## hafnium tin platinum telluride (HfSnPt2Te8) (#10)
r²SCAN+rVV10 results
atomic volume: 29.0 Å³ per atom

## RuSn2 (I4/mcm), -1.6% uniaxial strain along [100]
PET-OMat-S (machine-learned potential) results
atomic volume: 20.0 Å³ per atom
experiment: unstrained RuSn2 (I4/mcm): volume = 19.37 Å³/atom (diffraction)

## Ag6HgGa intermetallic (#123)
PBEsol results
atomic volume: 17.0 Å³ per atom

## Pb2Mg2SSe3 (P4mm), at 6 GPa
SevenNet-l3i5 (machine-learned potential) results
atomic volume: 22.8 Å³ per atom

## GePb2 (P-3m1)
PET-OMat-S (machine-learned potential) results
atomic volume: 29.7 Å³ per atom

## WRu4NiAl2 intermetallic (#166), biaxial ε∥ = +2.4%, (10-10) plane
r2SCAN results
atomic volume: 13.9 Å³ per atom

## Co3Pt2Cu2 intermetallic (#12)
PBEsol results
atomic volume: 12.2 Å³ per atom

## aluminum bismuth sulfide (AlBiS) (#36)
SCAN results
atomic volume: 27.4 Å³ per atom